{"compound": "Ir₄P₄STe₃", "space_group": "R3, #146", "method": "r2SCAN", "volume [Å³ per atom]": 18}
{"compound": "AuNb₃", "space_group": "Pm-3n, #223", "system": "(110) in-plane biaxial strain of -0.5%", "method": "PET-MAD-S 1.6 (machine-learned potential)", "volume [Å³ per atom]": 18, "experiment": "unstrained AuNb3 (Pm-3n): volume 17.73 Å³/atom (diffraction)"}
{"compound": "Mg2SiO4", "space_group": "I-42d", "method": "rigid-ion Morse (force field)", "volume [Å³ per atom]": 12, "experiment": "Mg2SiO4 (Pnma): volume 10.37 Å³/atom (295 K, diffraction)"}
{"compound": "Ba₄BrI₄P", "space_group": "C2/m, #12", "system": "(100) in-plane biaxial strain of +1.6%", "method": "PET-OMat-S (machine-learned potential)", "volume [Å³ per atom]": 49}
{"compound": "GeMg₂Pt₄Zr", "space_group": "P4/mmm, #123", "method": "r2SCAN", "volume [Å³ per atom]": 16}
{"compound": "Al₂InNP₂", "space_group": "P3m1, #156", "system": "P = 16 GPa", "method": "rSCAN", "volume [Å³ per atom]": 16}
{"compound": "AgAlLaSi₂", "space_group": "I4mm, #107", "method": "HSE06", "volume [Å³ per atom]": 20}
{"compound": "B₂PSb", "space_group": "R3m, #160", "method": "PBEsol", "volume [Å³ per atom]": 15}
{"compound": "As₂Ga₄NP", "space_group": "Pm, #6", "method": "PBEsol", "volume [Å³ per atom]": 19}
{"compound": "antiperovskite AuORb₃", "space_group": "Pm-3m, #221", "method": "SevenNet-0 (machine-learned potential)", "volume [Å³ per atom]": 35, "experiment": "volume 33.29 Å³/atom (diffraction)"}
{"compound": "Br₄RaSr", "space_group": "R-3m, #166", "system": "(0001) in-plane biaxial strain of +1%", "method": "PBEsol", "volume [Å³ per atom]": 36}
{"compound": "BrCa₄IN₂", "space_group": "R-3m, #166", "method": "BEEF-vdW", "volume [Å³ per atom]": 22}